## C12Cl8N4S2 (space group C2/m), at 3 GPa
vdW-DF-C09 results
remark: doubtful: the gap is so narrow that the bands may be crossed or inverted
calculated band gap: 0.06 eV

## Cu$_{6}$SbVTe$_{8}$ (space group P$\bar{4}$m2)
sX-LDA results
calculated band gap: 0.00 eV

## Rb$_{2}$NbVS$_{4}$ (space group P$\bar{6}$m2)
DFT-PBEsol results
shear modulus (Hill average): 49.03 GPa
Young's modulus (Hill average): 120.7 GPa
elastic constant C11: 136.8 GPa
elastic constant C12: 48.28 GPa
elastic constant C13: 31.25 GPa

## W$_{6}$CoPtNi$_{4}$ (space group Amm2), biaxially strained by -4.5% in the (100) plane
OFR2 results
density of states within about 0.4 eV of the Fermi level: 0.843 states/eV per atom
energy relative to the unstrained cell: 113.4 meV/atom
mean in-plane stress, positive in tension: -29.01 GPa

## MgSc2Ru (space group P4/mmm)
DFT-HSE06 results
volume: 20.2 Å³/atom

## C$_{48}$H$_{20}$Cl$_{4}$ (space group P$\bar{1}$)
PET-MAD-S 1.6+D3(BJ) (machine-learned potential) results
remark: doubtful: the cell isn't fully relaxed; without LO-TO splitting
highest zone-center phonon: 3235 cm-1

## PuSe$_{2}$ (space group P4/nmm), biaxially strained by +1.5% in the (001) plane
M06-SX results
magnetic moment: 1.65 μB/atom

## Y$_{3}$InS$_{6}$ (space group Cmc2$_{1}$), -1.5% [100] uniaxial strain
DFT-PBEsol results
electron effective mass: 0.79 m_e

## Mg$_{2}$ZrTiO$_{6}$ (space group R3)
DFT-HSE06 results
calculated smallest direct gap: 5.388 eV
median energy of the optical transitions: 9.236 eV

## kesterite Cu2ZnSiS4 (space group I-4)
DFT-HSE06 results
volume: 18.3 Å³/atom
experimental value: Cu2ZnSiS4 (Pmn21): volume 18.26 Å³/atom (296 K, diffraction)

## HfCuIr2Co2Al2 (space group P-4m2), +3% biaxial strain in the (001) plane
BLYP results
density of states within about 0.2 eV of the Fermi level: 0.429 states/eV per atom

## NbV$_{4}$Rh$_{5}$ (space group P4/mmm)
DFT-PBEsol results
volume: 13.6 Å³/atom